First-principles data

According to PBEsol+SOC, MnCo₄Ge₆ (space group No. 121) has a calculated band-gap energy of 0.00 eV.
At the HSE12s level, a (010) slab of In₂ZrF₆ (space group No. 12) (3.9 Å film) shows a calculated band-gap energy of 4.73 eV.
At the HISS level, the (010) surface of Ag2In (space group Pnma) (4.2 Å film) shows a calculated band-gap energy of 0.00 eV.
At the hybrid DFT (HSE06) level, a (001) slab of CoCu₂Al₈ (space group No. 12) (5.0 Å film) shows a calculated band-gap energy of 0.00 eV.
At the HSE12s level, a (010) slab of Ba₂SiO₄ (space group No. 11) (5.7 Å film) shows a calculated band-gap energy of 4.58 eV.
At the HSE12s level, the (100) surface of Al2BP3 (space group Imm2) (5.4 Å film) shows a calculated band-gap energy of 0.85 eV.
According to evGW0@r2SCAN, Li₂CaMgBr₆ (space group No. 146) has a calculated band-gap energy of 7.19 eV.
At the hybrid DFT (HSE06) level, a (100) slab of TlHfS₂F (space group No. 11) (15.0 Å film) shows a calculated band-gap energy of 2.33 eV.
At the B3PW91 level, PbO (space group No. 129) shows a calculated band-gap energy of 2.58 eV. Experiment gives it a band gap of 1.8 eV (tetragonal alpha-PbO (litharge), single crystal, reflectivity).
At the DFT (r2SCAN) level, a (100)-oriented film of Ta₆Ru₅Rh (about 12 Å thick ({110} on the underlying tetragonal axes), with Fe for the outermost Ru) shows a calculated band-gap energy of 0.00 eV.
According to DFT (r2SCAN), a (111)-oriented film of Rh₃Ga (about 13 Å thick, with Pt for the outermost Ga) has a calculated band-gap energy of 0.00 eV.
According to PBEsol+SOC, the (100) surface of YbMn2Ge2 (space group I4/mmm) (7.8 Å film) (remark: 4f levels left out) has a calculated band-gap energy of 0.00 eV.
At the HSE12 level, a (010) slab of Au₈Ag₃Al₂ (space group No. 65) (7.5 Å film) shows a calculated band-gap energy of 0.00 eV.
According to DFT (PBEsol), the (10-10) surface of Ca2RhZn3 (space group P63/mmc) (4.6 Å film) has a calculated band-gap energy of 0.00 eV.
According to HISS, Fe₂Co₃Pd₃ (space group No. 2) has a calculated band-gap energy of 0.00 eV.
According to DFT (PBEsol), the (11-20) surface of Pb2CdSnSe4 (space group R3m) (4.2 Å film) has a calculated band-gap energy of 1.46 eV.
According to DFT (LDA), Co3IrSb4P4 (space group P1) has a calculated band-gap energy of 0.21 eV.
At the DFT (LDA) level, Au3Ag7 (space group C2/m) shows a calculated band-gap energy of 0.00 eV.
According to HSEsol, Cs₄F₃Br (space group No. 47) has a calculated band-gap energy of 5.60 eV.
According to TM, Mn₂FeB₂ (space group No. 127) has a calculated band-gap energy of 0.00 eV.
According to hybrid DFT (HSE06), a (110) film of MgY2Au (about 8 Å thick, with Cu for the outermost Au) has a calculated band-gap energy of 0.00 eV.
At the hybrid DFT (HSE06) level, a (001) slab of ScGa₂AlO₆ (space group No. 15) (7.7 Å film) shows a calculated band-gap energy of 4.12 eV.
According to DFT (r2SCAN), a (101) slab of Hg₂SiS₄ (space group No. 121) (15.1 Å film) has a calculated band-gap energy of 1.80 eV.
According to hybrid DFT (HSE06), a (010) slab of CuInGa₃ (space group No. 11) (7.8 Å film) has a calculated band-gap energy of 0.00 eV.